Within LAK, C on the N site (C<sub>N</sub>) (site 2 of 4) in ordered Ge<sub>1.5</sub>Si<sub>1.5</sub>N<sub>4</sub> (space group C2) (substitution level 1/16) is found to have a calculated HOMO-LUMO energy gap ΔE<sub>HL</sub> of 1.927 eV.
Within DFT (PBE), the neutral Pb vacancy (V<sub>Pb</sub>) (next to 6 S) in Pb<sub>2</sub>SnS<sub>2</sub>Se (space group P3m1) (biaxially strained by +1% in the (0001) plane, supercell of 24 atoms, pure-element chemical potentials) is found to have a defect formation energy of 1.20 eV.
Within DFT (PBE), Al<sub>2</sub>Ga<sub>2</sub>PBi<sub>2</sub>Sb (space group C2) (remark: doubtful: it includes the strain energy of another functional's geometry) is found to have a mixing energy relative to Ga<sub>4</sub>PBi<sub>2</sub>Sb and Al<sub>4</sub>PBi<sub>2</sub>Sb in the I-42m structure of 2.853 meV/atom.
Within DFT (PBE), Y3Ag2 (space group P4/mbm) is found to have a mean atomic volume of 26.2 Å3/atom.
Within DFT (PBEsol), GaAlN2 (space group P3m1) is found to have a calculated energy band gap of 2.85 eV.
A sheet of α-SnSe (space group Pnma) (1 layer) was studied in rev-vdW-DF2, where its calculated direct band gap equals 0.949 eV. When bulk SnSe (orthorhombic layered Pmcn, Pnma) is measured, the smallest direct gap is 1.05 eV (300 K, polarised white-light reflection/transmission).
Within r2SCAN meta-GGA, the (010) surface plane of ordered MgS<sub>0.6</sub>Se<sub>0.4</sub> (space group Cm) (film thickness 8.2 Å) is found to have a VBM depth below vacuum of 6.58 eV.
Within PBE0, cotunnite-type ThS<sub>2</sub> is found to have a calculated energy band gap of 2.29 eV.
Within PET-OMat-S+D3(BJ) (machine-learned potential), ordered CdS<sub>0.25</sub>Te<sub>0.75</sub> (space group Pmm2) is found to have a G<sub>Hill</sub> of 13.15 GPa, a Young's modulus (Voigt–Reuss–Hill average) of 35.79 GPa, a highest zone-center phonon frequency of the computed cell of 253.3 cm^-1, a polycrystalline Poisson's ratio ν (Hill average) of 0.361, a polycrystalline P-wave velocity of 3.287 km s⁻¹ and a transverse sound velocity v<sub>t</sub> of the polycrystalline aggregate of 1.532 km s⁻¹.
As on the Te site (As<sub>Te</sub>) in WHfS<sub>2</sub>Te<sub>2</sub> (space group P-6m2) (substitution level 1/8) was studied in PBE+D3(BJ), where its length of lattice vector a equals 3.489 Å, its unit-cell edge length c equals 12.62 Å, its average distance from the dopant site to its 3 nearest neighbors equals 2.536 Å and its volume change per atom equals -1.672 %.
A neutral Sb interstitial in BiSb3S3Te3 (space group P1) (30-atom cell) was studied in PBE+D3(BJ), where its largest host-atom relaxation distance equals 0.963 Å.
Within DFT (PBE), C on the N site (C<sub>N</sub>) in ordered W<sub>0.5</sub>Mo<sub>0.5</sub>N (space group P6<sub>3</sub>/mmc) (substitution level 1/16) is found to have a substitution energy E<sub>sub</sub> of -0.08 eV.
Within DFT (PBE), the neutral Sr vacancy (V<sub>Sr</sub>) (4-fold site) in Sr<sub>3</sub>Hg<sub>2</sub> (space group P4/mbm) (30-atom supercell, Sr-rich conditions) is found to have a defect formation energy of 0.92 eV.
Within DFT (PBE), the (110) surface plane of RuNiCu (space group I4mm) (film thickness 7.3 Å) is found to have a workfunction of 4.77 eV.
The (010) surface of TaTiO4 (space group Cmmm) (6.8 Å film) was studied in DFT-LDA (remark: doubtful: it includes the strain energy of another functional's geometry), where its specific surface energy equals 0.83 J/m².
The (100) surface plane of GeSc<sub>2</sub>Te<sub>4</sub> (space group I-4m2) (film thickness 5.9 Å) was studied in MACE-MPA-0 (machine-learned potential), where its specific surface energy equals 0.13 J/m².
Neutral Ge on the Si site (Ge<sub>Si</sub>) (site 3 of 3) in GeSi<sub>3</sub>C<sub>3</sub>Sn (space group P3m1) (32-atom simulation cell) was studied in DFT (PBEsol), where its DOS near E<sub>F</sub> (about ±0.4 eV) equals 0.132 states/eV per atom.
BaCa<sub>2</sub>As<sub>2</sub> (space group Cmc2<sub>1</sub>) was studied in DFT (PBEsol), where its calculated direct band gap equals 0.864 eV.
Within PBE+D3(BJ), a free-standing 2D crystal of ordered InSe<sub>0.5</sub>S<sub>0.5</sub> (space group P3m1) (4L) (remark: doubtful) is found to have an E<sub>vac</sub> − E<sub>CBM</sub> of 4.62 eV.
Within DFT (PBEsol), the (11-20) surface plane of ordered PbTe<sub>0.5</sub>S<sub>0.5</sub> (space group R-3m) (film thickness 8.7 Å) is found to have a specific surface energy of 0.33 J/m².
A free-standing 2D crystal of ZnI<sub>2</sub>O<sub>6</sub> (space group P3) (2L) was studied in PBE+D3(BJ), where its cleavage energy E<sub>cl</sub> equals 0.90 J/m².
Fe<sub>3</sub>NiB<sub>4</sub> (space group Pm) was studied in DFT (PBEsol), where its density ρ equals 7.258 g/cm³, its nearest-neighbor distance averaged over all atoms equals 1.948 Å, its length of lattice vector a equals 3.952 Å, its b-axis length equals 2.948 Å, its unit-cell edge length c equals 5.293 Å and its lattice parameter β (conventional cell) equals 90.68 deg.
The neutral Ga vacancy (V<sub>Ga</sub>) in ordered In<sub>0.5</sub>Ga<sub>0.5</sub>Te (space group P-6m2) (32-atom supercell, referenced to the pure elements) was studied in DFT-LDA (remark: doubtful: it includes the strain energy of another functional's geometry), where its defect formation energy equals 1.96 eV.
Within HSE06 hybrid DFT, the neutral Zn vacancy (V<sub>Zn</sub>) (site 2 of 2) in MgZn<sub>2</sub>O<sub>3</sub> (space group P3m1) (in-plane biaxial strain of +0.75%, (0001) orientation (pseudocubic {111}), 24-atom simulation cell) is found to have a calculated largest E<sub>g</sub> near the Fermi energy of 1.848 eV, a calculated HOMO-LUMO energy gap ΔE<sub>HL</sub> of 0.390 eV, a net spin magnetic moment per cell of 2 Bohr magnetons and a maximum spin magnetic moment on a single atom of 0.517 Bohr magnetons. Experiment gives MgZn2O3 (alloy, P63mc) a band gap of 3.99 eV (film, optical transmission).